- Al6PAs3Sb2 (space group P3m1): DFT (r2SCAN) calculated band gap 0.0 eV
- cubic lutetium dihydride, (001) plane strained biaxially by -1%: DFT-PBEsol calculated band gap 0.0 eV [measured: unstrained LuH2 (cubic fluorite, Fm-3m): band gap = 0 eV (metallic, no gap)]
- ordered InGa0.5Al0.5O3 (space group R3), (0001) plane strained biaxially by -1.2%: HSE06@PBE calculated band gap 3.8 eV
- LuCuO2 (space group R-3m), under 1.5 GPa pressure: HSEsol calculated band gap 3.9 eV
- ordered GaTe0.25Se0.25S0.5 (space group P3m1), (0001) plane strained biaxially by +1.6%: HSE06@PBE calculated band gap 0.9 eV
- Al3PAsSb (space group P3m1): GW (G0W0@PBE) calculated band gap 1.1 eV
- Sn3S2Se4 (space group P3m1), +1.5% uniaxial strain along [1-100], other dimensions held: HSE06@PBE calculated band gap 1.3 eV
- Li2TaAsO6 (space group R3), +2.4% biaxial strain in the (0001) plane, other dimensions held: HSE06@PBE calculated band gap 4.1 eV
- ordered In0.75Ga0.25Te0.5Se0.5 (space group F222), biaxially strained by +1.5% in the (100) plane, cell otherwise fixed: DFT-PBE calculated band gap 0.2 eV
- ordered In1.5Al0.5BAs3 (space group Cm), under 2.5 GPa pressure: LAK calculated band gap 0.0 eV
- aluminum antimonide (space group F-43m), biaxially strained by +2.4% in the (111) plane, cell otherwise fixed: HSE06@PBE calculated band gap 1.4 eV [measured: unstrained AlSb (sphalerite, F-43m): band gap = 1.6 eV (298 K)]
- InGaAlP3 (space group P3m1), +3% biaxial strain in the (0001) plane: GW (G0W0@PBE) calculated band gap 1.5 eV
- spinel cadmium gallate: PBE0@PBE calculated band gap 4.0 eV [measured: band gap = 3.5 eV (powder, diffuse reflectance)]
- WS2, sheet: HSE06@PBE calculated band gap 2.5 eV
- ordered Sc0.6Al0.4N (space group C2/m), biaxially strained by -4.5% in the (100) plane, cell otherwise fixed: DFT-PBEsol (remark: doubtful: the gap is so narrow that the bands may be crossed or inverted) calculated band gap 0.1 eV
- SnGe3 (space group P63mc), +1% biaxial strain in the (0001) plane, other dimensions held: DFT-PBEsol calculated band gap 0.0 eV
- scandium niobate (space group P-4m2), under 12 GPa pressure: PBE+SOC calculated band gap 1.8 eV [measured: ScNbO4 (P2/c): optical gap = 4.8 eV (from a fit with excitons, not a Tauc plot, at room temperature, by diffuse reflectance, on a powder)]
- ordered MnSe0.5Te0.5 (space group R3m), alternating spin-up and spin-down (10-10) planes: HSEsol calculated band gap 2.1 eV [measured: MnSe0.5Te0.5 (alloy, P63mc): band gap = 2.7 eV (film, UV-visible optical transmission)]
- tetragonal strontium stannate: B3LYP calculated band gap 3.7 eV [measured: SrSnO3 (perovskite, Pnma): optical gap = 4.06 eV]
- Zn3S2Se (space group P3m1): DFT-PBEsol calculated band gap 1.5 eV
- NaMgSb (space group P4/nmm): hybrid DFT (HSE06) calculated band gap 1.6 eV
- Ta3NbC4 (space group Pmm2), +0.5% uniaxial strain along [001]: DFT-PBEsol calculated band gap 0.0 eV
- ordered LiGaS1.5Te0.5, free-standing 2D crystal, fixed In2Ga2S3Te cell: DFT-PBEsol calculated band gap 0.0 eV
- LiNaTa2O6 (space group R3): DFT-PBE calculated band gap 3.3 eV
- β-quartz silica: PBE+D3 calculated band gap 6.8 eV [measured: SiO2 (phase not stated): band gap = 9.0 eV (300 K)]
- SnCuO2 (space group P4/nmm): PW91 calculated band gap 0.0 eV
- In2Ga3AlN6 (space group P3m1): PBE0 calculated band gap 2.9 eV
- FeB-type titanium monosilicide, uniaxial strain ∥ [001]: +3%: DFT-PBE calculated band gap 0.0 eV [measured: unstrained TiSi (Pnma): band gap = 0 eV (metallic, no gap)]
- In5GaSe6, free-standing 2D crystal, under an in-plane biaxial strain of +1.2%: HSE06@PBE calculated band gap 1.9 eV
- YPb2 (space group P6/mmm): revTPSS calculated band gap 0.0 eV
- CuAu-ordered InGaSb2 (space group P-4m2), +1.2% uniaxial strain along [100]: DFT-PBE calculated band gap 0.0 eV [measured: unstrained Ga0.5In0.5Sb (alloy, F-43m): band gap = 0.34 eV]
- TaNbS2Te2, sheet: DFT-PBE calculated band gap 0.0 eV